Calculated properties

## GeSi₃O₈ (space group C2), neutral point defect V_Si (site 2 of 2), 24-site supercell
LAK results
calculated widest gap near the Fermi level: 2.654 eV
calculated gap between filled and empty levels: 1.483 eV

## CuCrO₂ (cuprous chromite) (space group C2/m), neutral point defect Oᵢ, 32-site supercell
DFT (PBEsol) results
calculated widest gap near the Fermi level: 0.584 eV
calculated gap between filled and empty levels: 0.000 eV
measured: undoped CuCrO2 (R-3m): band gap = 3.2 eV

## Ga₂Al₃P₃As₂ (space group Cm)
HSE06@PBE results
calculated widest gap near the Fermi level: 2.092 eV
calculated gap between filled and empty levels: 2.092 eV

## H₆AlO₄Cl (space group C2/c)
DFT (PBEsol) results
calculated widest gap near the Fermi level: 5.076 eV
calculated gap between filled and empty levels: 5.076 eV

## WMoSe3Te (space group P3m1), neutral Se-on-Te antisite (next to 3 W), 36-atom cell
HSE06@PBE results
calculated widest gap near the Fermi level: 0.993 eV
calculated gap between filled and empty levels: 0.993 eV

## HfSnS4 (space group P3m1)
HSEsol results
calculated widest gap near the Fermi level: 1.920 eV
calculated gap between filled and empty levels: 1.920 eV

## GeSiO₄ (space group Cmmm), neutral point defect Ge_Si, 48-site supercell
PBE+D3 results
calculated widest gap near the Fermi level: 3.016 eV
calculated gap between filled and empty levels: 3.016 eV

## HfTiZr₂O₈ (hafnium titanium zirconium oxide) (space group C222)
DFT (r2SCAN) results
calculated widest gap near the Fermi level: 3.492 eV
calculated gap between filled and empty levels: 3.492 eV

## InGa3O6 (space group Cm), neutral O vacancy (site 2 of 6), 30-atom cell
HSE06@PBE results
calculated widest gap near the Fermi level: 3.163 eV
calculated gap between filled and empty levels: 3.163 eV
measured: (In0.25Ga0.75)2O3 (alloy): band gap = 4.55 eV (film)

## Pb₂HfTiO₆ (lead hafnium titanium oxide) (space group P4mm)
HSE03 results
calculated widest gap near the Fermi level: 3.345 eV
calculated gap between filled and empty levels: 3.345 eV

## Ba₃ZrSnO₇ (barium zirconium tin oxide) (space group I4mm), neutral point defect V_Ba (site 1 of 3), 24-site supercell
DFT (PBE) results
calculated widest gap near the Fermi level: 2.613 eV
calculated gap between filled and empty levels: 0.000 eV

## molybdic oxide-II, neutral point defect V_O (site 2 of 3), 32-site supercell
rVV10 results
calculated widest gap near the Fermi level: 1.038 eV
calculated gap between filled and empty levels: 0.000 eV
measured: undoped MoO3 (α, orthorhombic): band gap = 3.0 eV (bulk, approximate value)

## BN (boron nitride) (space group P6̄m2)
r2SCANh results
calculated widest gap near the Fermi level: 5.667 eV
calculated gap between filled and empty levels: 5.667 eV
measured: optical gap = 6.04 eV (deep-UV cryogenic micro-photoluminescence of the exciton)

## WMoS₂Te₂, 2D form, with +2.4% equibiaxial strain applied in the sheet plane
HSE03 results
calculated widest gap near the Fermi level: 1.416 eV
calculated gap between filled and empty levels: 1.416 eV

## GeSi₉ (space group Cm)
HSE06@PBE results
remark: doubtful: the k-points may have missed a band edge, or a crossing of bands
calculated widest gap near the Fermi level: 1.239 eV
calculated gap between filled and empty levels: 1.239 eV

## Cd₃Be₃S₅Se (space group P3m1), neutral point defect V_S (site 3 of 5), 36-site supercell
hybrid DFT (HSE06) results
remark: doubtful
calculated widest gap near the Fermi level: 1.099 eV

## Na₆MgO₄ (sodium magnesium oxide) (space group P6₃mc), point defect N_O (6-fold site), 1 in every 16 substituted
DFT (r2SCAN) results
remark: doubtful
calculated widest gap near the Fermi level: 1.117 eV

## double perovskite barium yttrium tantalate (space group Fm3̄m), point defect Mo_Ta, 1 in every 4 substituted
DFT (PBE) results
calculated widest gap near the Fermi level: 2.233 eV
calculated gap between filled and empty levels: 0.000 eV
measured: undoped Ba2YTaO6 (Fm-3m): band gap = 4.6 eV (powder, diffuse reflectance)

## GaAlN₂ (gallium aluminum nitride) (space group P3m1), neutral point defect Gaᵢ, 36-site supercell
PBE0@PBE results
remark: doubtful
calculated widest gap near the Fermi level: 1.628 eV

## InAl₃N₄ (indium aluminum nitride) (space group P3m1), point defect Ti_In, 1 in every 4 substituted
hybrid DFT (HSE06) results
calculated widest gap near the Fermi level: 3.006 eV
calculated gap between filled and empty levels: 0.000 eV

## GeSi₅N₈ (space group R3̄m)
DFT (r2SCAN) results
calculated widest gap near the Fermi level: 2.900 eV
calculated gap between filled and empty levels: 2.900 eV

## CsRbSiAs₂ (space group Ima2), point defect Sn_As (8-fold site), 1 in every 12 substituted
DFT (PBE) results
calculated widest gap near the Fermi level: 0.551 eV
calculated gap between filled and empty levels: 0.229 eV

## Hf2Sn3S7Se3 (space group P3m1)
DFT (PBE) results
calculated widest gap near the Fermi level: 0.552 eV
calculated gap between filled and empty levels: 0.552 eV

## InGa₂PAs₂ (space group P3m1)
hybrid DFT (HSE06) results
calculated widest gap near the Fermi level: 0.644 eV
calculated gap between filled and empty levels: 0.644 eV